compound	space group	method	cell volume per atom [Å³ per atom]	experimental value
Ca2CdBi2	Cmc21	GGA-PBEsol	30.0	-
IrNi₂Ge₂Si	P4mm	MACE-MPA-0 (machine-learned potential)	13.9	-
CaAl₄	I4/mmm	GGA-PBEsol	20.7	-
Be₂GeSiP₄	I4̄	SCAN	17.1	-
TaTi₃V₆W₂	R3m	PET-OMAD-S (machine-learned potential)	15.0	-
HfSSe	P2₁/m	r2SCAN+D3(BJ)	23.8	-
RbH2OF	Pnma	PET-OMat-S (machine-learned potential)	14.7	-
Hf₂AgAuCu₈	P4̄m2	GGA-PBEsol	13.4	-
niobium monoxide	Pm3̄m	GGA-PBEsol	12.3	volume = 12.44 Å³/atom (diffraction)
Sn₆Si₃Ge	Cm	GFN1-xTB (tight binding)	28.0	-
TiAuGa₂	P4/mmm	r²SCAN	15.9	-
In₂S₅	C2/m	SevenNet-l3i5+D3(BJ) (machine-learned potential)	24.0	-
Mg₂NbPd₃	P4/mmm	GGA-PBEsol	15.5	-
TaTiNi₁₀	C2/m	r²SCAN	11.3	-
AgCd₂GaSe₄	Cm	HSE	27.2	-
Pd₂NiTe₄	C2/m	PET-OMat-S (machine-learned potential)	22.5	-
monoclinic silver carbonate	-	r²SCAN	12.5	volume = 12.57 Å³/atom (diffraction)
CuAu₃	P6₃/mmc	r²SCAN	16.2	CuAu3 (Pm-3m): volume = 15.58 Å³/atom (diffraction)
cobalt sulfarsenide	Pca2₁	GGA-PBEsol	13.9	volume = 14.51 Å³/atom (diffraction)
Hf₂NbC₃	P3̄m1	r²SCAN	12.0	-
Rb3CrH6	Fm-3m	SevenNet-0 (machine-learned potential)	17.5	-
Cs₂Rh₂Se₃S	Cm	r²SCAN	24.8	-
calcium hexafluorotitanate	Fm3̄m	GGA-PBEsol	17.4	CaTiF6 (R-3m): volume = 16.99 Å³/atom (diffraction)
Nb₆FePd	Pm3̄	r²SCAN	16.7	-
BaMnWO6	P312	r²SCAN	14.4	-
ScHf₂Zn₃	P4/mmm	HSE12s	18.4	-
CV₂	P3̄m1	PET-MAD-S 1.6 (machine-learned potential)	10.7	CV2 (Pbcn): volume = 10.99 Å³/atom (diffraction)
Sm₃YRh₄	Im3̄m	HSE	21.2	-
TiRu3Al2	Cmmm	PET-MAD-S 1.6 (machine-learned potential)	13.7	-
Al3GaP2As2	P-1	r²SCAN	22.2	-
Ba₅Au₂O₈	I4/mmm	SevenNet-l3i5+D3(BJ) (machine-learned potential)	17.8	-
Al₃Ga₂NP₄	Imm2	r²SCAN	18.1	-